First-principles data

Crystal & Space group & System & Method & Remark & Result & experiment \\
\hline
Ta2NbCN2 & P3m1 & (11-20) surface, 4.4 Å film & PBEsol & - & DOS within ~0.2 eV of EF 0.884 states/eV per atom & - \\
Cu2CdSiS4 & Pmn21 & Se substituting for Cu, 1 in 8 & HSE06 & doubtful: it includes the strain energy of another functional's geometry & energy of substitution 2.89 eV & - \\
MoW₂Ta₂N₅ & P6̄m2 & neutral vacant Mo site (VMo), relative to the pure elements, supercell of 40 atoms & PBEsol & - & defect formation energy -1.08 eV & - \\
CuP₂BiSe₆ & R3̄ & - & HSE06+D3 & - & volume per atom 25.7 Å3/atom & CuP2BiSe6 (P-31c): volume = 24.57 Å³/atom (293 K, diffraction) \\
CoFeTi₆ & C2/m & - & optPBE-vdW & - & DOS within ~0.4 eV of EF 1.199 states/eV per atom & - \\
Al₄Si₂SeS & I4̄ & - & r2SCAN & - & calculated energy gap 1.33 eV & - \\
V₂CaB₆ & Immm & - & PBEsol+DMFT & - & calculated energy gap 0.00 eV & - \\
ZrSc₄N₄ & I4/m & - & PBEsol & - & volume per atom 12.6 Å3/atom & - \\
Ru3PtAl4 & R-3m & neutral Al-on-Ru antisite (8-fold site), 32-atom cell, from the pure elements & HSE06 & doubtful: it includes the strain energy of another functional's geometry & defect formation energy 1.10 eV & - \\
Zn₂CdTe₃ & Cmc2₁ & (100) slab, 6.6-Å-thick slab & r2SCAN & - & surface energy γ 0.27 J m-2 & - \\
NbTaTi₄Cr₂N₈ & C2/m & - & r2SCAN & - & DOS within ~0.4 eV of EF 0.471 states/eV per atom; spin polarization P close to the Fermi level 13.12 %; max. atomic spin moment ms 2.524 Bohr magnetons; energy of mixing ΔE_mix (reference states: CrTi₂NbN₄ and CrTi₂TaN₄, both in space group P2/m) -0.768 meV atom⁻¹ & - \\
AuAgIn & I4mm & - & HSE06 & doubtful: it includes the strain energy of another functional's geometry & formation energy per atom -0.13 eV/atom & - \\
NbSn₃TiS₁₀ & P3m1 & neutral antisite S on the Sn sublattice (SSn) (site 1 of 3), 45 atoms per supercell & r²SCAN+D3(BJ) & - & average outward displacement of the defect's nearest neighbors -0.104 Å; largest host-atom relaxation distance 0.107 Å & - \\
InSc₂N₃ & C2/c & neutral vacant Sc site (VSc) (site 2 of 2), relative to the pure elements, supercell of 36 atoms & PBEsol & - & defect formation energy 9.29 eV & - \\
SnRh₂Mg₄Ge & P6̄m2 & (112̄0) slab, 11.0-Å-thick slab & PBEsol & - & surface energy γ 1.17 J m-2 & - \\
MoW₄S₇Se₃ & Cm & two-dimensional structure, 1-layer & LDA & doubtful & IP 5.88 eV & - \\